DFT-PBEsol run on VFe2Al (Fm-3m), -4.5% uniaxial strain along [001] (remark: without LO-TO splitting) finished: highest-frequency Γ mode without LO–TO splitting = 428 cm⁻¹
DFT-PBEsol run on AlTaO4 (Pc) finished: volume per atom = 9.7 A^3/atom; vs measured: AlTaO4 (C2/m): volume = 11.73 Å³/atom (diffraction)
DFT-PBE run on orthorhombic ordered Si₀.₅Ge₀.₅C₇ (Imm2), +1.5% biaxial strain in the (001) plane finished: strain-induced change in total energy = 6.965 meV per atom, mean in-plane stress (negative in compression) = 10.78 GPa
SevenNet-l3i5 (machine-learned potential) run on Ta3NbO10 (Amm2), -1.6% biaxial strain in the (001) plane finished: strain-induced change in total energy = 4.648 meV per atom, mean in-plane stress (negative in compression) = -2.600 GPa
PBE+D3(BJ) run on trigonal ordered In₀.₇₅Ga₀.₂₅Se (P3m1), +2% uniaxial strain along [1-100] finished: strain averaged over the two transverse directions = -0.495 %
DFT-HSE06 run on hexagonal GeSi₅ (P6̄m2) finished: calculated E_gap = 0.96 eV
DFT-r2SCAN run on scheelite-type calcium selenate finished: min. optical phonon freq. at Γ (imag. as negative) = 149.5 cm⁻¹
DFT (LDA) run on wurtzite aluminium antimonide, +1.5% biaxial strain in the (0001) plane finished: min. optical phonon freq. at Γ (imag. as negative) = 45.07 cm⁻¹
optB88-vdW run on trigonal BaAlSiH (P3m1) finished: formation enthalpy = -0.54 eV/atom
DFT-PBEsol run on tetragonal HgBa₂CoO₄ (P4/mmm) finished: density of electronic states g(E) within roughly 0.2 eV on either side of the Fermi level = 0.358 states/eV per atom, spin polarisation of the electronic states near the Fermi level = -49.91 %, highest spin moment of any atom = 1.627 μ_B
DFT-PBE run on hexagonal ScCo₆As₄ (P6̄m2) finished: formation enthalpy = -0.44 eV/atom
DFT-PBEsol run on In4NSb3 (P-4m2) finished: volume per atom = 28.7 A^3/atom
DFT-PBEsol run on rhombohedral ZnPbS₂ (R3̄m) finished: calculated E_gap = 0.00 eV
DFT-PBE run on SrSc2NbO6 (R32), at 6 GPa finished: calculated E_gap = 0.00 eV
GFN1-xTB (tight binding) run on trigonal Ag₃AuI₄ (P3m1), -1% biaxial strain in the (0001) plane (remark: doubtful: it relaxed to a cell whose proportions differ from the given one's by over 8%) finished: mean in-plane stress (negative in compression) = -0.672 GPa
DFT-PBEsol run on trigonal GeBi₄Te₇ (P3̄m1) finished: calculated lowest direct bandgap = 0.351 eV; vs measured: band gap = 0.22 eV (0 K, intrinsic conductivity against temperature)
DFT-PBEsol run on SiGe (R3m) (remark: doubtful: it includes the strain energy of another functional's geometry) finished: formation enthalpy = 0.02 eV/atom
LAK run on trigonal In₂HfZrSi₂ (P3̄m1) (remark: doubtful: it includes the strain energy of another functional's geometry) finished: formation enthalpy = 0.11 eV/atom
MACE-MPA-0+D3(BJ) (machine-learned potential) run on trigonal ordered InCl₀.₂₅I₀.₇₅ (P3m1) finished: elastic tensor component C44 = 6.82 GPa, polycrystalline Poisson's ratio ν (Hill average) = 0.176
DFT-r2SCAN run on indium(III) antimonide finished: theoretical Vickers hardness (Hv, empirical model) = 3.370 GPa, isotropic aggregate VP = 3.607 km s⁻¹, transverse wave speed cT in a polycrystalline solid = 2.000 km s⁻¹, Debye temperature ΘD from the average sound velocity = 202.4 K; vs measured: Knoop hardness = 2.2 GPa (sphalerite, 25 g load), longitudinal speed of sound = 3.59 km/s (293 K), transverse speed of sound = 1.91 km/s (293 K), Debye temperature = 203 K
rigid-ion Morse (force field) run on monoclinic TiSi₂O₆ (C2), -1.5% biaxial strain in the (001) plane finished: strain-induced change in total energy = 1.382 meV per atom, mean in-plane stress (negative in compression) = -1.081 GPa
GW (G0W0@PBEsol) run on orthorhombic InAlO₃ (Imma), +2% biaxial strain in the (010) plane finished: calculated E_gap = 2.81 eV
r2SCAN+rVV10 run on Mo₂ReS₃Se₃, two-dimensional crystal, -0.75% biaxial strain in its plane (remark: doubtful) finished: vacuum work function = 4.14 eV
HSE06@PBE run on Mg3ZnO4 (P4/mmm) finished: calculated E_gap = 4.33 eV